Simulation summary

312 MAX phase Ti3GeC2 was studied in B3LYP, where its net magnetic moment μ equals 0.00 Bohr magnetons per atom.
Within r²SCAN+D3, calcite-type manganese carbonate (remark: D3 may have made this false; in its own antiferromagnetic order) is found to have a net magnetic moment μ of 0.00 Bohr magnetons per atom.
Within r2SCAN meta-GGA, Na2IrO3 (C2/m) (remark: in its own antiferromagnetic order) is found to have a net magnetic moment μ of 0.00 Bohr magnetons per atom.
Measurements on SnPtMn (F-43m) find a net moment of 1.14 μB/atom. Within DFT (PBEsol), half-Heusler SnPtMn is found to have a net magnetic moment μ of 1.18 Bohr magnetons per atom.
Within RPBE, marcasite iron ditelluride is found to have a net magnetic moment μ of 0.00 Bohr magnetons per atom.
L12 AlZr3 was studied in r²SCANh, where its net magnetic moment μ equals 0.00 Bohr magnetons per atom.
Within vdW-DF-cx, CuAu-I-type platinum manganese (remark: in its own antiferromagnetic order) is found to have a net magnetic moment μ of 0.00 Bohr magnetons per atom.
ferric selenite (P6_3/m) was studied in r²SCAN0 (remark: in its own antiferromagnetic order), where its net magnetic moment μ equals 0.00 Bohr magnetons per atom.
When Fe3Si (Fm-3m) is measured, the saturation moment per atom is 1.27 μB (D0_3, 6.5 K, bulk, prepared at 800 C). Within r2SCAN meta-GGA, gupeiite (triiron silicide) is found to have a net magnetic moment μ of 1.64 Bohr magnetons per atom.
Within BLYP, FeB-type titanium monoboride is found to have a net magnetic moment μ of 0.00 Bohr magnetons per atom.
Within r2SCAN meta-GGA, Ga3Ce3Ge2O10S3 (P-62c) is found to have a net magnetic moment μ of 0.14 Bohr magnetons per atom.
Within vdW-DF-cx, LuNi2B2C (I4/mmm) is found to have a net magnetic moment μ of 0.00 Bohr magnetons per atom.
Within revTPSS, Ba2YCu4O8 (Cmmm) is found to have a net magnetic moment μ of 0.00 Bohr magnetons per atom.
ScCo2 (Fd-3m) was studied in r2SCAN meta-GGA, where its net magnetic moment μ equals 0.72 Bohr magnetons per atom.
marokite (Mn2CaO4) was studied in r²SCAN+rVV10 (remark: in its own antiferromagnetic order), where its net magnetic moment μ equals 0.00 Bohr magnetons per atom.
Within vdW-DF2, rock-salt gadolinium arsenide (remark: in its own antiferromagnetic order) is found to have a net magnetic moment μ of 0.00 Bohr magnetons per atom.